DFT results

[r2SCAN+U] GaFeBi2O6(02-21) slab [R3], on: cation (remark: with the H2O split): adsorption energy for H2O bound to a cationic metal or metalloid centre = -1.43 eV, H2O adsorption energy minus NH3 adsorption energy on a metal/metalloid cation = -0.30 eV
[r²SCAN] CdHo2Ge2(2 1 0) slab [P4/mbm]: WF = 4.14 eV
[r2SCAN+rVV10] YCsSe2(10-11) slab [R-3m]: γ_surf = 0.55 J/m²
[r²SCAN] Mn2PrGeSi [I4mm] (remark: 4f moments left out): magnetic moment = 0.00 μB per atom
[the study of a defect (r2SCAN, against HSE06's band edges, with one trapped carrier's self-interaction removed)] SnGe3O8 [Immm], Pb on Sn's site: ΔE_f of the defect at midgap under optimal growth conditions for its formation = 1.77 eV
[r²SCAN] Mn3Ge5 [P-4n2]: ρλ product = 25.7 10⁻¹⁶ Ω m², minimum ρλ over the transport axes = 19.8 10⁻¹⁶ Ω m², resistivity × electron MFP, worst axis = 30.3 10⁻¹⁶ Ω m², degree of current spin polarization (negative when minority-spin dominated) = -3 %
[r2SCAN+rVV10] Sc3LaSe6 [P21/m]: volume = 23.9 Å3/atom
[r²SCAN] InTi15 [P-6m2], without spin polarization: calculated density = 4.93 g/cc, crystal binding energy relative to isolated atoms = 4.56 eV atom⁻¹, N(E_F) = 0.90 per eV per atom
[PBEsol] Nb5Ba2O9 [P4/mmm]: calculated band-gap energy = 0.00 eV
[r²SCAN] YNiAg [Cmcm]: magnetic moment = 0.00 μB per atom
[r²SCAN] Ir2Hf2La [I4/mmm]: calculated density = 13.04 g/cc, decomposition energy (negative if stable) = -15 meV per atom, crystal binding energy relative to isolated atoms = 7.08 eV atom⁻¹, N(E_F) = 0.84 per eV per atom
[the study of adsorption in BEEF-vdW (on RPBE's structures)] Ta3S4(10-10) slab [P63/m]: BEEF-vdW ensemble uncertainty in the H adsorption energy = 0.10 eV, BEEF-vdW ensemble standard deviation of the CO adsorption energy = 0.19 eV, BEEF-vdW error estimate for the adsorption energy of H relative to that of CO = 0.15 eV
[r²SCAN] melilite-type MnBa2Ge2O7(1 0 1) slab: ionization potential (IP) = 3.78 eV
[r²SCAN] CsCl-type GaRh: ΔH_f = -0.72 eV atom⁻¹ [expt.: formation enthalpy = -146.4 kJ/mol (powder, high-temperature direct synthesis calorimetry)]
[HSE06] RhInO3 [P21/c]: calculated E_g^dir = 2.88 eV, calculated band-gap energy (incl. SOC) = 2.87 eV
[r²SCAN] ZrCa2Si4O12 [P21/m]: calculated density = 3.09 g/cc, decomposition energy (negative if stable) = 12 meV per atom, crystal binding energy relative to isolated atoms = 6.57 eV atom⁻¹